Benchmark for wurtzite-stannite Cu2CdGeS4 (Pmn21)

### Volume
| source | value | notes |
|---|---|---|
| DFT-PBE | 20.39 Å³/atom | calculated |
| OFR2 | 19.49 Å³/atom | calculated |
| B3LYP | 21.19 Å³/atom | calculated |
| DFT (LDA) | 18.73 Å³/atom | calculated |
| PBE0 | 20.1 Å³/atom | calculated |
| r2SCAN+rVV10 | 19.53 Å³/atom | calculated |
| DFT-PBEsol | 19.37 Å³/atom | calculated |
| MACE-MPA-0+D3(BJ) (machine-learned potential) | 19.53 Å³/atom | calculated |
| BLYP | 21.79 Å³/atom | calculated |
| DFT-HSE06 | 20.15 Å³/atom | calculated |
| PET-OMat-S (machine-learned potential) | 20.29 Å³/atom | calculated |
| r2SCAN+D3(BJ)-ATM | 19.55 Å³/atom | calculated |
| PET-OMAD-S (machine-learned potential) | 19.34 Å³/atom | calculated |
| DFT-r2SCAN | 19.79 Å³/atom | calculated |
| expt. | 19.85 Å³/atom | diffraction |

### Highest zone-center phonon (calculated without LO-TO splitting)
| source | value | notes |
|---|---|---|
| r2SCAN+rVV10 | 394 cm⁻¹ | calculated |
| DFT-r2SCAN | 388 cm⁻¹ | calculated |
| r2SCANh | 401 cm⁻¹ | calculated |
| expt. | 388 cm⁻¹ | powder, 295 K, micro-Raman |

### Hole mobility at 300 K
| source | value | notes |
|---|---|---|
| AMSET without the carriers' screening of phonons (r2SCAN's bands fitted to HSE06's, with spin-orbit coupling) | 40 cm²/(V s) | calculated |
| expt. | 15 cm²/(V s) | single crystal, 290 K, Hall mobility, Hall effect |

### Band gap
| source | value | notes |
|---|---|---|
| PBE0 | 2.39 eV | calculated |
| DFT-PBEsol | 0.43 eV | calculated |
| DFT-r2SCAN | 0.81 eV | calculated |
| DD-RSH-CAM with spin-orbit coupling, on the r2SCAN structure | 2.23 eV | calculated |
| PBEsol-1/2, on the r2SCAN structure | 1.49 eV | calculated |
| MS2 | 0.71 eV | calculated |
| vdW-DF2 | 0.00 eV | calculated |
| r2SCAN with spin-orbit coupling, on the r2SCAN structure | 0.80 eV | calculated |
| DD-RSH-CAM | 2.26 eV | calculated |
| DFT-HSE06 | 1.68 eV | calculated |
| HISS, on the r2SCAN structure | 2.22 eV | calculated |
| DFT-PBE | 0.31 eV | calculated |
| DFT (LDA) | 0.38 eV | calculated |
| BLYP | 0.05 eV | calculated |
| expt. | 2.04 eV | powder, external quantum efficiency edge |
| expt. | 2.05 eV | orthorhombic wurtzite-like, quoted from earlier experiment |
| expt. | 2.0 eV | wurtz-stannite, 300 K, average or recommended value |

### Density
| source | value | notes |
|---|---|---|
| r2SCANh | 4.62 g/cm³ | calculated |
| HSE06+D3 | 4.74 g/cm³ | calculated |
| DFT-HSE06 | 4.54 g/cm³ | calculated |
| DFT-PBE | 4.48 g/cm³ | calculated |
| DFT-r2SCAN | 4.62 g/cm³ | calculated |
| r2SCAN+D4 | 4.68 g/cm³ | calculated |
| HSEsol | 4.71 g/cm³ | calculated |
| r2SCAN+rVV10 | 4.68 g/cm³ | calculated |
| expt. | 4.6 g/cm³ | orthorhombic, calculated from X-ray cell |
| expt. | 4.595 g/cm³ | wurtz-stannite, 300 K, X-ray |